crystal; space group; system; theory; remark; result; observed
NbSTe; P-6m2; N_S center, on 1 of 8 sublattice sites; vdW-DF2; doubtful; density of electronic states g(E) within roughly 0.4 eV on either side of the Fermi level 0.828 states/eV per atom; -
B1 hafnium carbide; -; (001) face, 11.5 Å thick film; DFT-PBEsol; -; WF 4.24 eV; HfC (Fm-3m): work function = 4.63 eV